HgZnSeTe (R3m), neutral Hg-on-Se antisite, 28-atom cell, from the pure elements
functional: DFT-PBEsol
formation energy: 2.30 eV

ordered Zr0.5Ti0.5N (Pm), Mo-for-Ti substitution (site 1 of 3), 1 in 6
functional: DFT-r2SCAN
remark: doubtful: it includes the strain energy of another functional's geometry
substitution energy: 2.94 eV

CoNi2Si6 (P-3m1), Cu-for-Ni substitution, 25% Cu
functional: LAK
density of states within about 0.4 eV of the Fermi level: 0.208 states/eV per atom

L10 AuCu (P4/mmm), (110) surface, 16.0 Å film
functional: DFT-PBEsol
mean distance to the nearest neighbour: 2.658 Å
distance between the film's outermost nuclei: 13.99 Å
shortest distance between two atoms: 2.631 Å

PbTiBr6 (R3), isolated sheet, 4 layers
functional: PBE+D3(BJ)
remark: doubtful
electron affinity: 5.63 eV

In3PAs2(100) surface (Imm2), 8.5 Å film
functional: DFT-PBEsol
ionization potential: 5.02 eV

ringwoodite (Mg2SiO4), Ag-for-Mg substitution, 1 in 16
functional: PBE+D4
net spin moment of the cell: 1 μB
largest spin moment on one atom: 0.336 μB

Cd2ZnS3 (P3m1), (11-20) surface, 6.1 Å film
functional: DFT-PBE
theoretical smallest direct gap: 1.901 eV

TiNbRu4Al2 (P4/mmm)
functional: PET-OMat-S (machine-learned potential)
volume: 14.5 Å³ per atom

Al2O3 (Pnnm), (010) surface, 9.7 Å film
functional: MACE-MPA-0 (machine-learned potential)
surface energy: 1.61 J/m²
experimental value: Al2O3 (phase not stated): mean surface energy 0.9 J/m²

GaAlNP (R3m)
functional: DFT-PBEsol
density of states within about 0.2 eV of the Fermi level: 0.155 states/eV per atom
mean Fermi velocity: 5.417 10⁵ m/s

GeSi2N4 (P21/m), neutral native N interstitial, 28-atom cell
functional: HSE06@PBE
remark: doubtful
theoretical widest gap near the Fermi level: 2.817 eV

ScBi3S2Se2Te2, isolated sheet
functional: DFT (LDA)
formation energy: -0.64 eV per atom

AgSe (F-43m), neutral missing Se atom, 32-atom cell
functional: PBE+D3(BJ)
density of states within about 0.4 eV of the Fermi level: 0.787 states/eV per atom

InSb-I(110) surface, 9.3 Å film
functional: DFT-PBE
mean distance to the nearest neighbour: 2.858 Å
distance between the film's outermost nuclei: 7.665 Å
shortest distance between two atoms: 2.846 Å

Sn3S2Se4 (C2/m), isolated sheet, 1 layer
functional: DFT-r2SCAN
hole mass (harmonic mean over directions): 0.405 m_e

AuCuSn2 (R3)
functional: SCAN
density of states within about 0.4 eV of the Fermi level: 0.337 states/eV per atom

BiSbSeTe2 (C2/m), isolated sheet, 2 layers
functional: r2SCAN+D3(BJ)
mean distance to the nearest neighbour: 2.995 Å
height between the outermost atoms: 17.41 Å
mean spacing of the layers: 10.24 Å

ZrSiC2 (R3m), (11-20) surface, 4.9 Å film
functional: DFT (LDA)
remark: doubtful: it includes the strain energy of another functional's geometry
surface energy: 1.94 J/m²

HgZn2S2Se (Imm2)
functional: Stillinger-Weber (force field)
volume: 22.5 Å³ per atom

ordered GaTe0.75Se0.25 (P3m1), neutral antisite Ga on the Te sublattice (site 2 of 3), 32-atom cell
functional: DFT (LDA)
remark: doubtful: the moment doesn't fit the electron count, so bands are partly filled on this k-mesh
theoretical gap between filled and empty levels: 0.000 eV

BiYO3(11-20) surface (P3m1), 5.6 Å film
functional: HSE06@PBE
ionization potential: 5.11 eV

SnSSe (P3m1), sheet, 2 layers
functional: PBE+D3
electron affinity: 5.72 eV

TaSnSe4 (P-3m1), neutral native Sn interstitial, 24-atom cell
functional: r2SCAN+D3(BJ)
largest shift of a host atom: 0.546 Å

rhombohedral CsGeBr3(11-20) surface, 4.0 Å film
functional: DFT-PBE
surface energy: 0.07 J/m²

PtCu5(10-10) surface (P-3m1), 9.1 Å film
functional: DFT-r2SCAN
work function: 4.70 eV

W3Ag(010) surface (Cmmm), 8.8 Å film
functional: r2SCAN+rVV10
work function: 4.87 eV

InAl2P2As (P3m1), Se-for-As substitution, 1 in 9
functional: DFT-PBEsol
lattice constant a: 4.014 Å
lattice constant c: 9.817 Å
mean distance from the doped site to its 4 nearest neighbours: 2.597 Å
change in volume per atom: 0.062 %

ZrSnS4(110) surface (Imma), 5.1 Å film
functional: DFT (LDA)
theoretical band gap: 0.88 eV

NbWSi4 (Cmmm)
functional: MACE-MPA-0 (machine-learned potential)
bulk modulus: 248 GPa

4H-SiC(10-10) surface, 8.0 Å film, hydrogen-capped
functional: PBEsol+D3
surface energy relative to the bulk and H2 molecules: 0.083 J/m²

B2 YIn
functional: DFT (LDA)
volume: 24.5 Å³ per atom
experimental value: volume 27.65 Å³/atom (diffraction)